{"formula": "AgCs5PoO2", "sg": "P4/mmm, No. 123", "xc": "HSE06", "theoretical smallest valence-to-conduction band separation at the same k-point [eV]": 2.14, "bandgap calculated with spin–orbit coupling (SOC) [eV]": 1.80, "theoretical spin-orbit-corrected direct band-gap energy [eV]": 1.81}
{"formula": "PaPbLi2Br8", "sg": "P-1, No. 2", "xc": "HSE06", "theoretical smallest valence-to-conduction band separation at the same k-point [eV]": 3.22}
{"formula": "Ti2MnNa3Te6", "sg": "C2/m, No. 12", "xc": "HSE06", "theoretical smallest valence-to-conduction band separation at the same k-point [eV]": 0.68}
{"formula": "Rb2Cr2O7", "sg": "P21/c", "xc": "HSE06", "theoretical smallest valence-to-conduction band separation at the same k-point [eV]": 4.35, "bandgap calculated with spin–orbit coupling (SOC) [eV]": 4.35}
{"formula": "In2LiNaCl4", "sg": "P1, No. 1", "xc": "HSE06", "theoretical smallest valence-to-conduction band separation at the same k-point [eV]": 1.86, "bandgap calculated with spin–orbit coupling (SOC) [eV]": 1.84}
{"formula": "NdDyCr2O8", "sg": "F222", "xc": "HSE06", "remark": "4f levels left out", "theoretical smallest valence-to-conduction band separation at the same k-point [eV]": 2.29}
{"formula": "Nd2LiRbS4", "sg": "Cmcm, No. 63", "xc": "HSE06", "remark": "4f levels left out", "theoretical smallest valence-to-conduction band separation at the same k-point [eV]": 2.67}
{"formula": "SbTeSe", "sg": "C2/m, No. 12", "xc": "GW (G0W0 from HSE06)", "theoretical smallest valence-to-conduction band separation at the same k-point [eV]": 0.83, "QP weight at the VBM": 0.77, "quasiparticle residue at the bottom of the conduction band": 0.77}
{"formula": "C5H3N3O5", "sg": "Pna21", "xc": "HSE06", "theoretical smallest valence-to-conduction band separation at the same k-point [eV]": 3.52, "bandgap calculated with spin–orbit coupling (SOC) [eV]": 3.24}
{"formula": "NpCaSr2N4", "sg": "Fmm2, No. 42", "xc": "HSE06", "theoretical smallest valence-to-conduction band separation at the same k-point [eV]": 2.44}
{"formula": "IrInPdO6", "sg": "P-31c, No. 163", "xc": "HSE06", "theoretical smallest valence-to-conduction band separation at the same k-point [eV]": 1.04}
{"formula": "CdPbK2I6", "sg": "R3, No. 146", "xc": "r2SCAN+rVV10", "theoretical smallest valence-to-conduction band separation at the same k-point [eV]": 2.43, "bandgap calculated with spin–orbit coupling (SOC) [eV]": 1.86}
{"formula": "Li4P2O7", "sg": "P2_1/c, No. 14", "xc": "HSE06", "theoretical smallest valence-to-conduction band separation at the same k-point [eV]": 7.81, "bandgap calculated with spin–orbit coupling (SOC) [eV]": 7.74}
{"formula": "RbSbF6", "sg": "R-3, No. 148", "xc": "GW (G0W0 from r2SCAN)", "theoretical smallest valence-to-conduction band separation at the same k-point [eV]": 10.55, "QP weight at the VBM": 0.81, "quasiparticle residue at the bottom of the conduction band": 0.88, "bandgap calculated with spin–orbit coupling (SOC) [eV]": 10.52, "theoretical spin-orbit-corrected direct band-gap energy [eV]": 10.55}
{"formula": "ZnKSbS3", "sg": "P2_1/m, No. 11", "xc": "r2SCAN+rVV10", "theoretical smallest valence-to-conduction band separation at the same k-point [eV]": 2.24, "bandgap calculated with spin–orbit coupling (SOC) [eV]": 2.03}
{"formula": "yttrium gallium garnet (Ga5Y3O12)", "xc": "HSE06", "theoretical smallest valence-to-conduction band separation at the same k-point [eV]": 5.35, "bandgap calculated with spin–orbit coupling (SOC) [eV]": 5.34, "expt.": "optical gap 5.93 eV (8 K, host exciton peak)"}